r²SCAN gives intermetallic HfAu5Zn4 (P4/mmm, No. 123) (+2% biaxial strain in the (001) plane) a volume of 16.5 Å³ per atom.
r²SCAN gives In6S7 (indium sulfide) (P2_1/m, No. 11) (+0.8% uniaxial strain along [010]) a volume of 23.5 Å³ per atom. Experiment gives unstrained In6S7 (P21/m) a volume of 22.86 Å³/atom (diffraction).